KNbO3 [P4mm], S substituting for O (next to 2 Nb), 1 in 24
functional: HSE06
calculated widest gap near the Fermi level: 2.067 eV
calculated gap between filled and empty levels: 2.067 eV

ordered Hf₀.₅Zr₀.₅O₂ [I4₁md]
functional: DSH
calculated widest gap near the Fermi level: 6.987 eV
calculated gap between filled and empty levels: 6.987 eV

γ-TeO₂, substitutional Pd on the Te site (Pd(Te)), 25% Pd doping
functional: HSE06
calculated widest gap near the Fermi level: 1.720 eV
calculated gap between filled and empty levels: 0.000 eV
experiment: undoped TeO2 (α, P41212): optical gap 3.75 eV

CuGaCl2I2 [P1], Se substituting for Cl (site 1 of 2), 1 in 12
functional: r²SCAN
calculated widest gap near the Fermi level: 1.985 eV
calculated gap between filled and empty levels: 0.350 eV

In1 Sb1 Se1, free-standing 2D crystal
functional: r²SCAN
calculated widest gap near the Fermi level: 1.670 eV
calculated gap between filled and empty levels: 1.670 eV

As3 K2 [Fmmm], neutral missing As atom (v(As)) (site 1 of 2), supercell size: 30 atoms
functional: M08-HX
remark: doubtful
calculated widest gap near the Fermi level: 1.988 eV

Cd5 Mg1 Se2 Te4 [P3m1], substitutional Br on the Te site (Br(Te)) (site 3 of 4), 1-in-12 replacement
functional: r²SCAN+rVV10
calculated widest gap near the Fermi level: 0.935 eV
calculated gap between filled and empty levels: 0.000 eV

InGa2Al3P6 [P3m1], neutral P vacancy (next to 3 Al and 1 Ga), 48-atom cell
functional: HSE06
remark: doubtful
calculated widest gap near the Fermi level: 0.641 eV
net spin moment of the cell: 0.500 μB
largest spin moment on one atom: 0.041 μB

B2 Ba2 O6 Sr1 [C2/m]
functional: DD-RSH-CAM
calculated widest gap near the Fermi level: 7.321 eV
calculated gap between filled and empty levels: 7.321 eV

La2 Mo1 O6 [I4₁/acd]
functional: vdW-DF2
calculated widest gap near the Fermi level: 2.671 eV
calculated gap between filled and empty levels: 2.671 eV
experiment: optical gap 3.65 eV (at an unstated temperature, by reflection spectroscopy, on a powder)

pseudobrookite-type Al₂TiO₅
functional: PBE0
calculated widest gap near the Fermi level: 5.589 eV
calculated gap between filled and empty levels: 5.589 eV

Ga2AlN3 [Cc], neutral Ga vacancy (site 1 of 2), 36-atom cell
functional: AM05
calculated widest gap near the Fermi level: 1.975 eV
calculated gap between filled and empty levels: 0.089 eV
experiment: Ga2AlN3 (alloy, P63mc): band gap 4.09 eV (film, photoluminescence peak)